Calculated properties

Compound & Symmetry & System & Method & Calculated bandgap energy [eV] & measured \\
\hline
BaHgAsH & P4/nmm & -1.5% biaxial strain in the (001) plane, other dimensions held & r2SCAN & 0.00 & - \\
InBiO$_{4}$ & P2/c, No. 13 & -1.5% biaxial strain in the (001) plane & r2SCAN & 0.32 & - \\
Ba$_{2}$Zn$_{3}$ & R-3m, No. 166 & - & r2SCAN & 0.00 & - \\
BaNiO3 & P63mc & - & HSE06 & 3.24 & - \\
Ti2PtCuAl2 & P-6m2 & - & r2SCAN & 0.00 & - \\
Ti$_{6}$PtSn$_{2}$ & P-62m, No. 189 & - & HSE06 & 0.00 & - \\
Fe$_{6}$IrRh$_{2}$Au$_{3}$ & C2/m, No. 12 & - & PBEsol & 0.00 & - \\
Ta3AlC & Cmcm & - & HSE06 & 0.00 & - \\
TiMoN & P4/nmm, No. 129 & - & r2SCAN+rVV10 & 0.00 & - \\
Mo6IrCu & Pm-3 & - & HSE06 & 0.00 & - \\
CaZrP$_{2}$O$_{8}$ & P-3m1, No. 164 & - & HSE06 & 5.30 & - \\
Heusler TiRu$_{2}$Al & - & - & AM05 & 0.00 & - \\
CdB2GeO6 & R-3 & - & B1WC & 5.13 & - \\
In$_{2}$TiF$_{6}$ & C2/m, No. 12 & +1.5% shear strain between [001] and [010] & HSE06 & 2.18 & - \\
LaYO3 & P-3m1 & at 2.5 GPa & HSE06 & 5.51 & - \\
Ti$_{3}$AuRh$_{2}$ & P4/mmm, No. 123 & - & PBEsol+SOC & 0.00 & - \\
MnPd$_{2}$Ga & Fm-3m, No. 225 & - & HSEsol & 0.00 & - \\
Ga4SnSb2Se & I-42m & - & HSE06 & 0.59 & - \\
NH$_{4}$At & P-43m, No. 215 & - & HSE06 & 3.31 & - \\
wurtzite indium phosphide & P6$_{3}$mc, No. 186 & +3% shear strain between [11-20] and [0001] & DD-PBE0 & 1.19 & InP (P63mc): band gap = 1.42 eV (nanostructure, 300 K, photoluminescence) \\
AlSb & F-43m & - & HSE06 & 1.79 & band gap = 1.65 eV (zincblende) \\
Ge$_{2}$Si & I4$_{1}$/amd, No. 141 & - & HSE06 & 1.10 & - \\
NaIF$_{2}$ & P6$_{3}$/mmc, No. 194 & - & TM & 0.50 & - \\
MgRh$_{5}$ & P-62m, No. 189 & - & r2SCAN & 0.00 & - \\
CoAl & P213 & - & HISS & 0.60 & CoAl (Pm-3m): band gap = 0 eV (metallic, no gap) \\
In3AlSb4 & I-42m & - & MVS & 1.74 & - \\
Ca$_{3}$Hf$_{2}$O$_{7}$ & I4/mmm, No. 139 & - & MGGAC & 4.32 & - \\
MgMoIr$_{2}$ & P4/mmm, No. 123 & - & LAK & 0.00 & - \\
KMgCuS$_{2}$ & P2/c, No. 13 & at 3 GPa & PBEsol+D3(BJ) & 2.04 & - \\
SrOCl & C2/m, No. 12 & on the lattice of CaOCl & rVV10 & 2.65 & - \\
barium zirconate (BaZrO$_{3}$) & R-3, No. 148 & - & SCAN+rVV10 & 4.83 & BaZrO3 (cubic perovskite, Pm-3m): band gap = 5.3 eV \\
Tl$_{2}$ZrCl$_{4}$IBr & Cm, No. 8 & +4.5% biaxial strain in the (001) plane & HSE06 & 3.41 & - \\